Calculated properties

TaWVO6 (P4_2nm) / HLE17 (remark: not the ground state) / net moment: 0.34 μB/atom
triiron nitride (P6_322) / HSE / net moment: 2.42 μB/atom; vs experiment: net moment 1.5 μB/atom